| Formula | Space group | System | Method | Calculated band gap [eV] | measured |
|---|---|---|---|---|---|
| Ba2Ta2O7 | C2/m | - | HSE06 | 5.8 | - |
| Sr9P5N | Cm | - | HSE06 | 1.8 | - |
| NiAs-type CrTe | - | - | r2SCAN+SOC | 0.0 | band gap = 0 eV (B8_1 (NiAs type), metallic, no gap) |
| BeSnPAs | Cc | - | PBEsol+SOC | 0.6 | - |
| Sr2Cd2SiGe | P4mm | - | r2SCAN | 0.0 | - |
| Ni3Al | Fm-3m | - | SCAN | 0.0 | Ni3Al (phase not stated): band gap = 0 eV (metallic, no gap) |
| Sc3In2GaN6 | P3m1 | applied [1-100]–[0001] shear of +1.12% | GW (G₀W₀@HSE06) | 2.5 | - |
| WO3 | Pm-3m | +1.2% (111) biaxial strain | PBEsol | 0.5 | unstrained WO3 (P21/c): band gap = 2.68 eV (bulk) |
| MoN2 | P63/mmc | ε_[11-20] = +1.2%, uniaxial | HSE06 | 1.5 | - |
| PdAl | R-3m | - | MS-B86bl | 0.0 | - |
| InAl4N5 | R-3m | P = 8 GPa | HSE06 | 4.5 | Al0.8In0.2N (alloy, P63mc): band gap = 4.24 eV (film, along c, 300 K, spectroscopic ellipsometry) |
| Ga2SeTe2 | R-3m | - | LDA | 0.0 | Ga2SeTe2 (defect zincblende, vacancies without long-range order, F-43m): band gap = 1.27 eV (optical transmission and reflectance) |